DFT results

We ran PBE+D3(BJ) on a nanosheet of 2H-CdI2 (P-3m1, #164) (1 monolayer) and found that its calculated direct band gap is 2.659 eV. In experiments on CdI2 (P63mc), the smallest direct gap is 3.8 eV (at an unstated temperature, by optical reflectivity, on a single crystal).

When the (11-20) facet of ordered GaAs0.8Sb0.2 (R3m, #160) (d_slab = 8.1 Å) is calculated with r2SCAN, the calculated direct band gap is 1.462 eV.

When the (010) facet of Al6As5P (Cm, #8) (d_slab = 12.1 Å) is calculated with PBE+D3(BJ), the calculated direct band gap is 1.588 eV.

We ran PBE0@PBE on a nanosheet of Bi3SbTe6 (Cm, #8) (2-layer slab) and found that its calculated direct band gap is 1.300 eV.